Simulation summary

According to DFT (r2SCAN), La1 Lu1 O6 Y2 in Pm (under uniaxial strain of -3% in the [010] direction, other dimensions fixed) has a theoretical direct band gap of 4.415 eV.
According to HSE06@PBE, Ge1 Hf2 O8 Si1 in I-4 has a theoretical direct band gap of 6.541 eV.
At the HSE06@PBE level, Mo2Se3Te in P3m1 (+0.8% biaxial strain in the (0001) plane) shows a theoretical direct band gap of 1.525 eV. In the lab, Mo2Se3Te (alloy, P63/mmc) shows an optical gap of 1.42 eV (1 layer, photoluminescence peak).
According to optB88-vdW, Ga2 In2 S1 Se3 in P3m1 (biaxial ε∥ = -2%, (0001) plane) has a theoretical direct band gap of 0.853 eV.
At the r²SCAN+D3(BJ) level, cubic lanthanum aluminum oxide in Pm-3m shows a theoretical direct band gap of 4.129 eV. Experimentally, LaAlO3 (R-3c) has a band gap of 5.6 eV (single crystal, optical measurement).
At the GW (G₀W₀@PBEsol) level, tetragonal barium titanium oxide (under uniaxial strain of -0.5% in the [001] direction) shows a theoretical direct band gap of 3.762 eV. Experiment gives unstrained BaTiO3 (tetragonal, P4mm) a smallest direct gap of 3.13 eV (single crystal, 298 K, from k^2 extrapolation, optical absorption edge).
At the HSE06@PBE level, Pt1 Rb2 S2 in Immm (under uniaxial strain of -3.6% in the [100] direction) shows a theoretical direct band gap of 3.035 eV.
According to hybrid DFT (HSE06), a nanosheet of Hf3 S5 Se1 (biaxial strain ε∥ = -0.75%) has a theoretical direct band gap of 2.545 eV.
At the HSE03 level, cubic perovskite lead titanium oxide shows a theoretical direct band gap of 2.482 eV.
At the HSE06@PBE level, Al1 Ga1 In2 O6 in Cm (biaxial ε∥ = -2%, (001) plane) shows a theoretical direct band gap of 3.527 eV.
At the DFT-LDA level, K4CdP2 in R-3m (+1.6% uniaxial strain along [11-20], other dimensions held) shows a theoretical direct band gap of 0.766 eV.
According to DFT (PBEsol), Cd2SeTe in P-4m2 has a theoretical direct band gap of 0.401 eV.
According to DFT (PBEsol), Hf1 O6 Pb2 Zr1 in P4mm (biaxial ε∥ = -0.8%, (110) plane) has a theoretical direct band gap of 2.386 eV.
At the PBEsol0 level, Mg2 O6 Si1 Ti1 in R3 shows a theoretical direct band gap of 6.029 eV.
At the HSEsol level, Cu2 Ga1 In1 O4 in C2/m shows a theoretical direct band gap of 2.130 eV.
According to HSE06@PBE, Cl8 Hg1 Rb4 Zn1 in Pm (constrained to the Cs4ZnHgCl8 lattice) has a theoretical direct band gap of 4.438 eV.